Computed values

DFT (r2SCAN) predicts that CaRh3B2 in P6/mmm, no. 191 has a magnetization M of 0.00 μB per atom.
r2SCAN, at 0 K, by one route gives LiTaSiO5 in Cc, no. 9 a spontaneous polarization of 24.7 μC cm⁻².
r2SCAN+rVV10 predicts that LaBiO2Te in P4/nmm, no. 129 has an enthalpy of formation of -2.17 eV/atom.
r2SCAN+rVV10 gives ScFeP in Pnma, no. 62 an enthalpy of formation of -1.09 eV/atom.
PBEsol, at 300 K with vibrations predicts that MoCrC2 in P-6m2 has a mean atomic volume at T = 300 K from the PBEsol functional with lattice vibrations of 9.24 Å³ per atom.
DFT (r2SCAN) gives NaGaSe2 in I-42d, no. 122 a magnetization M of 0.00 μB per atom.
isotropic Eliashberg theory in PBEsol gives LiMgAgHg in F-43m, no. 216 a superconducting transition temperature from isotropic Eliashberg theory of 0.2 K.
r2SCAN+rVV10 gives Cs2AuSbCl6 in Fm-3m, no. 225 a hole effective mass in the heaviest direction of 0.31 mₑ, a splitting between the top two valence bands at the VBM of 1.11 eV, a smallest vertical gap to the next band up among states near the conduction band edge of 2.76 eV, a smallest separation ΔE_min to the next band for near-edge hole states of 1.01 eV, a highest conduction- or valence-band effective mass m* in any direction of 0.31 mₑ and a max(m*_DOS,e, m*_DOS,h) of 0.93 mₑ.
DFT (r2SCAN) gives PdP4S5 in P42/mnm, no. 136 a calculated VBM–CBM gap of 1.48 eV.
DFT (r2SCAN) predicts that C40 niobium disilicide in P6222, no. 180 has an atomic volume of 14.6 Å³ per atom. Experimentally, it has a volume of 14.60 Å³/atom (diffraction).
DFT (r2SCAN) predicts that KBe4As3 in P4/mmm, no. 123 has a magnetization M of 0.00 μB per atom.
DFT (r2SCAN) predicts that CaYBC2 in P21/m has an atomic volume of 14.8 Å³ per atom.
DFT (r2SCAN) gives AuTe2Br in Cmcm, no. 63 a charge-current spin polarization Pj (majority spin positive) of 0.0 %, a minimum plasma frequency over all directions of 0.21 eV, a highest plasma energy ħω_p calculated with r2SCAN of 2.02 eV, a ρλ figure of merit of 145.1 10⁻¹⁶ Ω m², a resistivity × electron MFP, best axis of 87.2 10⁻¹⁶ Ω m² and a square root of the Fermi-surface average of v_F² of 5.60 10⁵ m/s.
DFT (r2SCAN) gives DyMg5CuAg3 in R3m, no. 160 an enthalpy of formation of -0.18 eV/atom.
DFT (r2SCAN) gives NaMo6S8 in P-1, no. 2 a calculated VBM–CBM gap of 0.00 eV. As measured, NaMo6S8 (Chevrel, R-3) has a band gap of 0 eV (a metal, no gap).
r2SCAN+rVV10 gives Cs2SnGeBr6 in Cm (remark: without LO-TO splitting) an ω_max(Γ) of 176 cm-1.
rev-vdW-DF2 gives AlICl6 in C2, no. 5 an atomic volume of 31.4 Å³ per atom. Experimentally, AlICl6 (P21) has a volume of 28.75 Å³/atom (diffraction).
DFT (r2SCAN) gives RhSb in P63/mmc, no. 194 a density of 9.74 g/cm^3, an energy relative to competing phases of 8 meV atom⁻¹, a cohesive energy of 4.51 eV/atom and an electronic density of states at the Fermi level N(EF) of 0.43 per eV per atom. Experimentally, RhSb (Pnma) has a density of 10.27 g/cm³ (X-ray).
r2SCAN+rVV10 gives TlTi2O4 in Immm, no. 71 an enthalpy of formation of -2.77 eV/atom.
DFT (PBEsol) gives MoCoP in P4/nmm a calculated VBM–CBM gap of 0.00 eV.
r2SCAN+rVV10 with independent particles and G0W0's gap, at long wavelengths predicts that HfGeAs2Te6 in Cm, no. 8 (gap: G0W0, wavelength: 1064, thickness: 500) has an independent-particle refractive index in the long-wavelength limit of 4.26 and a static birefringence Δn (IPA) of 0.616.
PBE+D3 gives LiTa2Se4 in P-3m1, no. 164 an enthalpy of formation of -0.97 eV/atom.
r2SCAN, of the electrons alone predicts that Li2Mg2TeO6 in C2/m, no. 12 has a refractive index n of 1.736 and a linear birefringence of 0.116.
DFT (r2SCAN) gives NaLa2Zn5Br2 in R-3m, no. 166 a magnetization M of 0.00 μB per atom.
DFT (PBEsol) predicts that MnNiAl2 in P4/mmm, no. 123 has an intrinsic (phonon-limited) resistivity along the easy transport direction at 300 K of 6.56 μΩ·cm, a mean spin polarization of the phonon-limited electrical conductivity of 51 %, a magnitude of the mean spin polarization P of the phonon-limited conductivity of 51 % and a largest phonon-limited transport spin polarisation along any direction of 62 %.
DD-r2SCANH with spin-orbit coupling gives SrTa2V2O11 in Cm, no. 8 a calculated VBM–CBM gap of 5.12 eV.
an independent-particle absorption spectrum (r2SCAN, shifted to HSE06's gap) predicts that K2PdSe2 in Immm, no. 71 (remark: by direct transitions alone, 0.87 eV above the indirect gap) has a threshold energy hν for an absorption coefficient of 1 per micron of 2.39 eV.
r2SCAN+rVV10 gives monoclinic zinc diarsenide an electron effective mass of 0.17 mₑ. Experimentally, it has an electron mass of 0.35 m_e (monoclinic).
PBEsol with the coupling to phonons gives Nb2ReOs in Fm-3m, no. 225 a Sommerfeld coefficient of 15.23 mJ/(mol K²).
r2SCAN+rVV10 with independent particles and HSE06's gap, at 589 nm gives germanium disulphide (GeS2) in Pmc21, no. 26 a birefringence Δn at 589 nm for a photon energy below the direct gap of 0.094 and an index of refraction at λ = 589 nm (if hν is below the direct bandgap) of 2.50.
DFT (r2SCAN) predicts that LaCd3 in Fm-3m, no. 225 has an enthalpy of formation of -0.36 eV/atom.
r2SCAN+U predicts that Y2CoAlO6 in R-3, no. 148 has an atomic volume of 10.1 Å³ per atom.